formula; space group; case; experimental value; method; remark; mean atomic volume [Å³ per atom]
WCrN; P4/nmm; -; -; DFT-PBEsol; -; 10.5
FeNi2Te4; C2/m; +1% biaxial strain in the (001) plane; -; DFT-r2SCAN; -; 20.2
lead diselenide; Pa3̄; under biaxial strain of -1.2% in the (111) plane; -; DFT (LDA); -; 28.8
rhombohedral tungsten(IV) sulfide; -; -; volume = 17.74 Å³/atom (diffraction); optB88-vdW; -; 18.5
Mg4Zn4S7Se; P3m1; -; -; r²SCAN+SOC; -; 21.5
cubic boron monoarsenide; F4̄3m; ε_[001] = +3%, uniaxial; unstrained BAs (F-43m): volume = 13.63 Å³/atom (diffraction); HISS; -; 13.7
barium metaantimonate; P4/mmm; under biaxial strain of +1% in the (001) plane; unstrained BaSb2O6 (P-31m): volume = 15.59 Å³/atom (294 K, diffraction); DFT-PBEsol; -; 14.3
barium vanadium oxide (Ba₂VO₄); I4/mmm; -; -; r²SCAN+rVV10; -; 14.9
Cu₂ZnSnSe₃S; Cm; -; -; DFT-PBEsol; -; 21.8
indium aluminum antimonide (InAlSb₂); Pmmn; -; -; HISS; doubtful: it relaxed to a cell whose proportions differ from the given one's by over 8%; 24.9
Al₂NP; P3m1; -; -; DFT-HSE06; -; 14.9
Cu₃SbS₄; P4̄3m; ε_[111] = +2.4%, uniaxial; unstrained Cu3SbS4 (I-42m): volume = 19.55 Å³/atom (diffraction); DFT-PBEsol; -; 19.1
Ti4InC2Se; P-6m2; -; -; SevenNet-l3i5 (machine-learned potential); -; 14.5
MgPb₃Se₃Te; R3m; -; -; MACE-MPA-0 (machine-learned potential); -; 33.8
GaBP₂; P4̄m2; at p = 2 GPa; -; DFT (LDA); -; 15.1
Li2InGaSe4; I-4; at 1.5 GPa; -; SCAN+rVV10; -; 23.5
intermetallic ZrZnAg; I4mm; -; -; mBEEF; -; 17.9
Rb2NbSeCl5; I4mm; at 2 GPa; -; PET-MAD-S 1.6 (machine-learned potential); -; 26.4
lanthanum cobalt boride (LaCo₂B₂); I4/mmm; under biaxial strain of -1% in the (001) plane; -; DFT-r2SCAN; -; 13.0
Au2AgIn2Sn; P-4m2; -0.75% biaxial strain in the (001) plane; -; DFT-r2SCAN; -; 23.1
intermetallic MgZr₂Ti; P4/mmm; -; -; HISS+SOC; -; 21.8
Ruddlesden-Popper Ba2ZrO4; I4/mmm; -3% biaxial strain in the (001) plane; unstrained Ba2ZrO4 (I4/mmm): volume = 17.16 Å³/atom (diffraction); rigid-ion Morse (force field); -; 16.3
La4Hf; R-3m; at 2 GPa; -; optB88-vdW; -; 32.4
InAl₃As₂P₂; P3m1; -; -; DFT-r2SCAN; -; 23.0